DFT results

| formula | symmetry | system | experimental value | functional | remark | result |
|---|---|---|---|---|---|---|
| Ca2GeO4 | Cmc21 | (130) surface | - | DFT (r2SCAN) | - | surface formation energy 0.57 J/m² |
| Au3Ag2Ba | P6/mmm | - | - | DFT (r2SCAN) | - | magnetic moment per atom 0.00 μ_B/atom |
| SnLaO | P4/nmm | - | - | r2SCAN, for the best-conducting or the mean polarisation | above a zero of ε1 at 1.10 eV that is too damped to count | ħω_p of the lowest plasmon (most conductive polarisation or polarisation average) 13.22 eV |
| Y4ZnSi3 | Pmm2 | - | - | DFT (r2SCAN) | - | compression modulus 84 GPa |
| YTlTe2 | R-3m | - | - | r2SCAN+rVV10 | - | heat of formation -1.24 eV/atom |
| monoclinic NbTe2 | C2/m | - | volume 26.20 Å³/atom (diffraction) | r2SCAN+rVV10 | - | atomic volume 26.6 Å3/atom |
| Zr2Se | P63/mmc | - | - | r2SCAN with the coupling to phonons | - | Sommerfeld coefficient γ (r2SCAN, SOC-corrected where applicable) 4.65 mJ/(mol K²) |
| pseudobrookite TiFe2O5 | - | - | - | r2SCAN+U, with HSE06's ε∞ | - | static dielectric constant κ 22.4 |
| YSb3Se6 | P21/m | - | - | r2SCAN+rVV10 | - | magnetic moment per atom 0.00 μ_B/atom |
| melilite-type Be2Y2SiO7 | - | - | - | DFT (r2SCAN) | - | largest principal value of the r2SCAN BTE lattice thermal conductivity tensor at 300 K 8.24 W m⁻¹ K⁻¹ |
| AlInZr | I41/amd | (116)-oriented surface | - | r2SCAN+rVV10 | - | E_vac − EF 4.37 eV |
| HgAg2Se2 | P21/c | - | - | r2SCAN+rVV10 | - | calculated density 8.49 g/cm^3; signed distance to the hull of all other phases (positive above) 10 meV per atom; cohesion energy 2.66 eV/atom |
| SrNiAl4 | Cmcm | (150) surface, no spin | - | DFT (r2SCAN) | - | surface formation energy 1.09 J/m² |
| PbTe3 | P21/m | - | - | r2SCAN+rVV10 | - | heat of formation -0.15 eV/atom |
| Cu8Sc3Li | R3m | - | - | DFT (r2SCAN) | - | modulus of rigidity 44 GPa; modulus of elasticity in tension 117 GPa |
| MgMo2O4 | Fd-3m | - | - | r2SCAN+U+rVV10 | - | computed Eg^dir 3.31 eV; computed band gap with SOC 3.15 eV |
| Mg3Sn | P63/mmc | - | - | DFT (r2SCAN) | - | width of the photon-energy interval showing hyperbolic behaviour 0.00 eV; chroma 2; L* colour parameter 90.1; a* (CIE 1976 L*a*b*) 1; colour coordinate b* -1; plasma energy (minimum over polarisation directions) 5.82 eV |
| Cu2KSe2 | I4/mmm | - | - | Meep, on r2SCAN+rVV10 | - | wire-grid PER at 365 nm 4.1 dB; pass-axis transmittance of the wire grid at 365 nm 88 % |
| V2ZrCaO8 | I-4m2 | - | - | DFT (r2SCAN) | without LO-TO splitting | maximum zone-center phonon frequency (no LO-TO splitting) 921 cm-1 |
| HgMg2Te3 | Cc | temperature: 300, mass of: Hg, mass: 24.3 | - | Boltzmann equation in r2SCAN+rVV10, with Hg's mass set to 24.3 | - | directionally averaged κL at 300 K from the r2SCAN phonon BTE with one element's mass altered 3.49 W m⁻¹ K⁻¹; lattice thermal conductivity along the most conductive direction at 300 K (BTE, r2SCAN, atomic mass of one element changed) 3.63 W m⁻¹ K⁻¹; lowest directional κL at 300 K (r2SCAN, phonon BTE, mass of one element altered) 3.35 W m⁻¹ K⁻¹; ratio of maximum to minimum directional lattice thermal conductivity at 300 K from the Boltzmann transport equation with r2SCAN and an altered atomic mass for one element 1.08; r2SCAN BTE isotope-pure κph at T = 300 K, averaged over directions, with one element assigned a different mass 3.53 W m⁻¹ K⁻¹; mean fractional linewidth ⟨Γ/ω⟩ at T = 300 K from the phonon BTE (r2SCAN, one element assigned a different mass) 3.15 % |
| stannite-type SnHgCu2Te4 | - | - | - | r2SCAN+rVV10 | only rough, in a semimetal | intermediate principal plasma energy normalized to the largest 1 |
| ScB3O6 | Ibam | - | - | DFT (r2SCAN) | - | atomic volume 8.9 Å3/atom |
| DyKO2 | R-3m | - | - | DFT (r2SCAN) | 4f levels left out | computed electronic band gap 4.51 eV |
| BaCu | P63/mmc | - | - | r2SCAN+rVV10 | - | atomic volume 34.8 Å3/atom |
| TiZrC | Imma | wavelength: 633, thickness: 10 | - | PBEsol, from the optical spectrum | - | Drude plasma frequency 2.28 eV |
| Pr4AsSe3 | I4/mmm | - | - | r2SCAN+rVV10 | - | energy width ΔE of the transparent range above the lowest plasmon resonance 0.05 eV; width of the photon-energy interval showing hyperbolic behaviour 0.00 eV; chroma 31; L* colour parameter 41; a* (CIE 1976 L*a*b*) 29; colour coordinate b* -12 |
| Zn4Se3S | P-43m | (100)-oriented surface | - | DFT (r2SCAN) | - | surface formation energy 0.63 J/m² |
| Mn2BaP2 | I4/mmm | (001)-oriented surface | - | DFT (r2SCAN) | - | surface formation energy 0.70 J/m² |
| Ti2PbCaO6 | Amm2 | - | - | r2SCAN with the gap of HSE06, with independent particles | - | largest principal static electronic refractive index n(0) 2.19; Wemple–DiDomenico oscillator energy 8.3 eV |
| FeTiTe | F-43m | - | - | r2SCAN+rVV10 | - | compression modulus 162 GPa |
| BaMgO2 | P3121 | - | - | r2SCAN0 | - | atomic volume 16.7 Å3/atom |
| Ti3N2 | R-3c | - | - | DFT (r2SCAN) | - | modulus of rigidity 143 GPa; modulus of elasticity in tension 359 GPa |